DFT results

Compound; Symmetry; System; Method; Ionization potential [eV]; experiment
LiNa₅C₆; Imm2; (0 1 0) surface plane, 6.1 Å film; r2SCAN; 4.85; -
α-germanium(II) selenide; Pnma; two-dimensional crystal, 2 layers; rev-vdW-DF2; 4.71; GeSe (orthorhombic (GeS-type, Pnma)): ionisation energy 5.47 eV (photoemission)